DFT results

crystal, symmetry, case, experimental value, theory, remark, result
zinc-blende CdSe, -, -, "CdSe (F-43m): Young's modulus 53 GPa (film, on GaSb (211)B substrate, nanoindentation); CdSe (P63mc): shear modulus 15.3 GPa, Poisson's ratio 0.38 (polycrystal, 295 K, from pulse-echo speeds of sound)", optB88-vdW, -, isotropic shear modulus 13.7 GPa; polycrystalline Young's modulus E 37.4 GPa; ν (polycrystalline) 0.368; second-order elastic constant C11 57.5 GPa; second-order elastic constant C12 42.3 GPa; second-order elastic constant C13 42.3 GPa
α-V2O5, Pmmn, on the r2SCAN+rVV10 structure, "smallest direct gap 2.3 eV (powder, diffuse reflectance)", DD-r2SCANH, -, calculated Eg (direct) 4.09 eV
cotunnite (PbCl2), -, -, volume 25.91 Å³/atom (diffraction), MS2, -, atomic volume 26.4 A^3/atom
CdSb, Pbca, on the r2SCAN+rVV10 structure, -, evGW0, -, calculated Eg (direct) 0.76 eV
HfGeO4, I41/a, -, bulk modulus 242 GPa (high-pressure angle-dispersive powder X-ray diffraction), SCAN, -, compression modulus 245 GPa
α-CsCl, -, -, volume 34.84 Å³/atom (diffraction), GGA-PBEsol, -, atomic volume 33.7 A^3/atom
rutile FeF2, P42/mnm, -, "ordered moment 4 μB (for Fe, 23 K)", revPBE+D3, D3 may have made this false, Fe spin magnetic moment ms 3.32 Bohr magnetons
CaC2, I4/mmm, -, -, HSE06 hybrid DFT, -, calculated Eg (direct) 3.79 eV
RbInS2, No. 15, -, "a = 11.065, b = 11.064, c = 15.58 Å (single crystal, 153 K, single-crystal X-ray diffraction, on the paper's own axes)", r2SCANh, -, unit-cell parameter a 11.159 Å; lattice constant b 11.159 Å; c-axis length 15.684 Å; β angle 100.30 °
alpha-Sb5O7I, -, -, -, vdW-DF3-opt2, -, unit-cell parameter a 6.793 Å; lattice constant b 12.599 Å; c-axis length 13.455 Å; β angle 121.31 °
layered LiVO2, R-3m, -, -, GGA-PBE, in its own antiferromagnetic order, magnetic moment per atom 0.00 μB per atom
monoclinic LaPO4, -, -, band gap 8.7 eV, optB88-vdW, -, calculated E_gap 4.59 eV
hexagonal Sc3In, P63/mmc, -, "ordered moment 0.066 μB (for Sc, magnetisation)", revTPSS, -, Sc spin magnetic moment ms 0.33 Bohr magnetons
AuCl3, P21/c, -, formation enthalpy -118 kJ/mol (298 K), HSE06 hybrid DFT, -, E_form -0.31 eV per atom
Li2MoO4, R-3, -, "volume 13.49 Å³/atom (150 K, diffraction)", rVV10, -, atomic volume 13.6 A^3/atom
Ba3NiTa2O9, P-3m1, on the r2SCAN+rVV10 structure, -, HSE06 hybrid DFT, on the structure from r²SCAN+rVV10, optical dielectric constant 4.36
BiO(IO3), No. 29, -, -, r2SCAN meta-GGA, -, E_form -0.81 eV per atom
wurtzite-derived Zn2PN3, -, on the r2SCAN structure, -, PBE0, -, calculated Eg (direct) 5.70 eV
ferruccite (NaBF4), No. 63, -, formation enthalpy -1844.7 kJ/mol (298 K), B3LYP, -, E_form -3.19 eV per atom
Heusler Pd2HfAl, No. 225, -, -, rVV10, -, E_form -0.78 eV per atom
columbite MgNb2O6, -, -, volume 11.31 Å³/atom (diffraction), r2SCAN0, -, atomic volume 11.1 A^3/atom
KV2O4(IO3)3, No. 46, -, "a = 14.136, b = 10.201, c = 8.064 Å (293 K, diffraction, on the paper's own axes)", r2SCAN meta-GGA, -, unit-cell parameter a 13.806 Å; lattice constant b 10.267 Å; c-axis length 8.093 Å
Cs2HgCl4, No. 62, -, -, revPBE+D3, -, E_form -1.57 eV per atom
1T-VSe2, No. 164, -, "a = 3.356, c = 6.104 Å (1T trigonal, powder X-ray diffraction)", r2SCAN+D4, -, unit-cell parameter a 3.409 Å; c-axis length 6.182 Å
zinc-blende BP, F-43m, -, "refractive index 3.34 (at 458 nm, 298 K, Brewster angle)", PBE+D3, "of the electrons alone, at long wavelengths", refractive index 3.02; optical birefringence 0.000
rock-salt YbSe, -, -, -, B3LYP, -, calculated Eg (direct) 2.05 eV
Nb3Au, No. 223, -, -, r2SCANh, -, magnetic moment per atom 0.38 μB per atom
Mn2SiO4 olivine, -, -, formation enthalpy -2.5622 eV/atom (298 K), rev-vdW-DF2, -, E_form -2.06 eV per atom
K2ReH9, No. 189, -, -, GGA-PBE, -, E_form -0.27 eV per atom
tetragonal TlInSe2, I4/mcm, on the r2SCAN+rVV10 structure, "band gap 1.22 eV (single crystal, 300 K, indirect)", PBE0, -, calculated E_gap 1.71 eV
YbTe, No. 225, -, zone-centre LO phonon 145 cm⁻¹ (IR), MS2, "the same as without the splitting, since it is a metal in MS2", highest zone-centre mode frequency (LO/TO splitting included) 128 cm^-1
marcasite-type RuAs2, No. 58, -, "a = 5.428, b = 6.183, c = 2.969 Å (diffraction, on the paper's own axes)", r2SCAN+rVV10, -, unit-cell parameter a 5.424 Å; lattice constant b 6.186 Å; c-axis length 2.988 Å